Computed values

[GW (G₀W₀@PBE)] trigonal ordered In0.5Ga0.5N [#156], -0.75% biaxial strain in the (0001) plane: theoretical smallest direct gap = 1.103 eV [lab value: In0.5Ga0.5N (alloy, wurtzite, P63mc): band gap 1.75 eV (film, 295 K, optical absorption)]
[B3LYP] rutile TiO2 [#136], -1.5% biaxial strain in the (001) plane: theoretical smallest direct gap = 3.661 eV [lab value: unstrained TiO2 (rutile, P42/mnm): smallest direct gap 3.2 eV]